DFT results

Compound  Space group  System  measured  Theory  Remark  Average volume per atom [Å3/atom]
rock-salt YSe  Fm-3m  -  volume 23.76 Å³/atom (diffraction)  rSCAN  -  23.8
ZrClI3  P63mc  -  -  HSE06+D3  doubtful: two programs disagree under rev-vdW-DF2  49.4
lithium copper silver chloride (LiCuAg2Cl4)  Pmm2  -  -  PET-OMat-S+D3(BJ) (machine-learned potential)  -  22.2
indium gallium selenide (InGa2Se4)  P-42m  -1.2% biaxial strain parallel to (100)  -  PET-OMat-S (machine-learned potential)  -  29.2
LaHAt2  R3m  -  -  rev-vdW-DF2  -  31.3
FeCo2PtNi4  Pmmm  -  -  DFT-PBEsol  -  11.2
Ru2CuAl4 intermetallic  I4/mmm  -  -  PET-OMat-S (machine-learned potential)  -  14.5
ScRh4In3 intermetallic  R-3m  -  -  HISS  -  16.1
chromium manganese oxide (CrMnO3)  Pna2_1  -  -  PBE+U  -  10.2
AgPS3  Immm  -  AgPS3 (C2/m): volume 21.13 Å³/atom (diffraction)  DFT-HSE06  -  27.0
MnGa2Al6  P-6  -  -  DFT-PBEsol  -  15.7
MoCu intermetallic  Pnma  -  -  DFT-r2SCAN  -  13.6
RhNiSi3Ge  Pm  -  -  DFT-r2SCAN  -  14.5
MgGa2SSe3  P1  -  -  DFT-HSE06  -  24.8
LaY2Zn6Al6  Fmmm  -  -  DFT-r2SCAN  -  18.7
Ga2AlB2As5  R3m  R3m order with 10% unlike pairs  -  DFT-PBEsol  -  19.0
HfSeTe  I2_12_12_1  -  -  optB88-vdW  -  34.6
N  P6_3/mmc  -  -  PET-MAD-S 1.6+D3(BJ) (machine-learned potential)  -  22.6
TiW2NiSi4  Pm  -  -  r²SCAN+rVV10  -  13.6
CH8N4O4S  P-1  at 1.5 GPa  -  rVV10  -  8.2
lanthanum tungsten carbide (La2W2C3)  C2/m  -  -  DFT-PBEsol  -  16.9
CsZnBi intermetallic  P4/nmm  -  -  DFT-r2SCAN  -  36.0
ErAuZn4 intermetallic  F-43m  -  -  DFT-HSE06  doubtful  17.4
Lu2SSe2  Imm2  -  -  DFT-HSE06  -  27.0